First-principles data

rhombohedral CdNiC$_2$O$_6$ [#148], +1% biaxial strain in the (0001) plane | r²SCAN | highest spin moment of any atom: 1.718 μB | elastic strain energy: 1.523 meV/atom | mean biaxial stress (tension positive): 2.399 GPa
orthorhombic Be$_2$SeS [#74] | SCAN+rVV10 | CBM effective mass: 0.48 m_e
tetragonal RbKLi$_2$Se$_2$ [#99] | PBEsol+D3(BJ) | Θ$_D$ (elastic): 242.8 K
rhombohedral Au$_2$LiZn$_4$ [#166] | r²SCAN+SOC | average DOS within approximately ±0.2 eV of the Fermi level: 0.275 states/eV per atom
orthorhombic Y$_2$ZrO$_5$ [#63] | SevenNet-0 (machine-learned potential) | lowest zone-centre optic mode frequency (negative when imaginary): -64.97 1/cm
MgCu2In2S5 [Cm], +4.5% biaxial strain in the (010) plane | HSE06 | calculated lowest direct bandgap: 0.997 eV | elastic strain energy: 30.27 meV/atom | mean biaxial stress (tension positive): 4.709 GPa
orthorhombic PH$_2$F$_3$ [#63] | rVV10 | lowest zone-centre optic mode frequency (negative when imaginary): -32.79 1/cm
monoclinic Zr$_2$Co$_2$FeNi [#12] | optB86b-vdW (remark: doubtful: it includes the strain energy of another functional's geometry) | ΔE$_f$: -0.35 eV per atom
tetragonal ZrHfGe$_2$Sb$_2$ [#99], on the lattice of ZrNbGe2Sb2 | rSCAN | average DOS within approximately ±0.2 eV of the Fermi level: 0.307 states/eV per atom
tetragonal AgMg$_2$GaO$_4$ [#121] | LDA (remark: doubtful: it includes the strain energy of another functional's geometry) | ΔE$_f$: -2.10 eV per atom
trigonal VTa$_4$HfC$_6$ [#164] | PBEsol | ΔE$_f$: -0.70 eV per atom
Cd5Hg2S6Se [Imm2] | HSE06 | lattice parameter along the a axis: 4.196 angstrom | b: 4.196 angstrom | unit-cell parameter c: 41.51 angstrom | density ρ: 5.610 g/cm3 | nearest-neighbor distance averaged over all atoms: 2.562 angstrom | distance from selenium to the closest atom in its first coordination shell: 2.640 angstrom
InGa3PAs3 [R3m], +1% uniaxial strain along [1-100] | r²SCAN | avg. transverse strain ε$_T$: -0.225 %
rhombohedral Zn$_3$CdSSe$_3$ [#160] | PBEsol | volume: 18.6 Å³/atom
orthorhombic CsTlInNbTe$_4$ [#23] | LDA (remark: doubtful: it includes the strain energy of another functional's geometry) | ΔE$_f$: -0.35 eV per atom
Na3Ag2AuF6 [C2/m], +1.6% biaxial strain in the (001) plane | r²SCANh | calculated E$_{gap}$: 3.24 eV
tetragonal Zn$_4$SeTe$_3$ [#123] | r²SCAN | average DOS within approximately ±0.2 eV of the Fermi level: 0.381 states/eV per atom
trigonal V$_4$CN [#164] | r²SCAN | volume: 10.6 Å³/atom
tetragonal CaBeF$_4$ [#88] | DSH | calculated E$_{gap}$: 14.39 eV
monoclinic BiSbTe$_5$ [#8], -3% uniaxial strain along [010], other dimensions held | evGW0@r²SCAN | calculated lowest direct bandgap: 0.953 eV
ZrTiCSe [P-6m2] | LAK | average DOS within approximately ±0.2 eV of the Fermi level: 0.253 states/eV per atom
rhombohedral Ag [#166] | PBEsol | average DOS within approximately ±0.2 eV of the Fermi level: 0.280 states/eV per atom | orientationally averaged unscreened plasma frequency: 8.961 eV | unscreened plasma energy in the basal plane: 8.931 eV | unscreened plasma frequency along c: 9.020 eV | orientationally averaged ρλ figure of merit: 8.426 10⁻¹⁶ Ω m² | (ρλ)_ab: 8.266 10⁻¹⁶ Ω m²; vs measured: Ag (Fm-3m): plasma energy 9.01 eV (from infrared optical properties), plasma energy 9.2 eV (optical constants); Ag (phase not stated): plasma energy 9.01 eV (Drude fit to measurements, epsilon infinity taken as 1)
tetragonal Ca$_8$SnGeP$_2$ [#139], at 1 GPa | MS-PBEl | average DOS within approximately ±0.4 eV of the Fermi level: 0.362 states/eV per atom
orthorhombic Al$_3$GaPAsSb$_2$ [#38] | r²SCAN | volume: 25.3 Å³/atom
monoclinic SiAs [#12], at 1.5 GPa | r²SCAN+D3(BJ) | volume: 21.5 Å³/atom
orthorhombic CdMg$_3$Te$_4$ [#25] | revTPSS | volume: 34.3 Å³/atom
MgHg4S4Se [R3m], +1.6% biaxial strain in the (0001) plane | vdW-DF-cx | calculated E$_{gap}$: 0.00 eV
Zn3In [I4/mmm], on the lattice of Pd3In | MACE-MPA-0 (machine-learned potential) | lowest zone-centre optic mode frequency (negative when imaginary): 40.87 1/cm
rhombohedral La$_2$NCl [#166] | LAK | volume: 23.0 Å³/atom
Li2PtH6 [Fm-3m] | PBEsol | lowest zone-centre optic mode frequency (negative when imaginary): 195.8 1/cm | average ε$_∞$: 4.441 | mean long-wavelength refractive index: 2.107 | birefringence (n$_e$ − n$_o$): 0.000
cubic Ca$_2$PdRh [#225] | PBEsol (remark: doubtful) | mean carrier speed at the Fermi energy: 7.174 10⁵ m/s
orthorhombic Mg$_4$Mn$_4$Sn$_2$SiGe [#44] | HSE06 | volume: 20.3 Å³/atom